Simulation summary

crystal, space group, system, measured, theory, remark, ω_max(Γ) [cm^-1]
ScNO4, I41/amd, -, -, LDA, without LO-TO splitting, 940
indium arsenide, -, (110)-plane biaxial strain: +0.75%, "unstrained InAs (F-43m): highest zone-centre phonon = 215 cm⁻¹ (polycrystal, far-infrared reflectivity)", GFN1-xTB (tight binding), without LO-TO splitting, 226
In3GaSe2S2, #156, -, -, PET-MAD-S 1.6+D3(BJ) (machine-learned potential), without LO-TO splitting, 298
Ba2ZrSnO6, #123, (110)-plane biaxial strain: +2.4%, -, PBEsol, without LO-TO splitting, 744
Sn2P, #141, -, -, MACE-MPA-0 (machine-learned potential), without LO-TO splitting, 231
Pb2SnTiS6, #38, -, -, PET-OMat-S (machine-learned potential), without LO-TO splitting, 429
dhcp gold, -, -, -, LDA, without LO-TO splitting, 155
PaCl4, I41/amd, -, -, PBEsol, without LO-TO splitting, 299
BaCaHf2O6, P4/mmm, on the lattice of BaPbHf2O6, -, SevenNet-0 (machine-learned potential), without LO-TO splitting, 764
Bi2ScIn3N6, C2, -, -, PET-MAD-S 1.6 (machine-learned potential), without LO-TO splitting, 532
B2 nickel monoaluminide, #221, (001)-plane biaxial strain: -1%, -, MACE-MPA-0 (machine-learned potential), without LO-TO splitting, 280
ordered W0.5Mo0.5Te2, #8, at p = 4 GPa, -, PBE+D3(BJ), without LO-TO splitting, 284
fluorite-type CoSi2, Fm-3m, -, -, LDA, without LO-TO splitting, 348
YScAlN3, #44, -, -, SevenNet-0 (machine-learned potential), without LO-TO splitting, 601
ordered In0.25Al0.75N, #156, at p = 15 GPa, -, PBEsol, without LO-TO splitting, 876
InCuO, #13, -, -, MACE-MPA-0 (machine-learned potential), doubtful: it relaxed to a cell whose proportions differ from the given one's by over 8%; without LO-TO splitting, 604
Sr2ZrTiO6, #87, +1% uniaxial strain parallel to [001], -, PBEsol, without LO-TO splitting, 799
Zn2HfSnO6, #146, -, -, MACE-MPA-0 (machine-learned potential), without LO-TO splitting, 704
SnGe4Si, #156, -, -, PBE, without LO-TO splitting, 368
MoSTe, #160, (0001)-plane biaxial strain: -1.6%, -, rev-vdW-DF2, without LO-TO splitting, 410
Al2NP, P3m1, +1% biaxial strain in the (11-20) plane, -, PBE, without LO-TO splitting, 617
Au4C3, #166, -, -, PET-OMat-S (machine-learned potential), doubtful: it relaxed to a cell whose proportions differ from the given one's by over 8%; without LO-TO splitting, 499
ordered W0.5Mo0.5Se2, #187, "biaxially strained by +3.6% in the (0001) plane, cell otherwise fixed", -, GFN1-xTB (tight binding), without LO-TO splitting, 288
barium titanate, #38, (001)-plane biaxial strain: -2.4%, unstrained BaTiO3 (Amm2): highest zone-centre phonon = 532 cm⁻¹ (Raman scattering), PBEsol, without LO-TO splitting, 548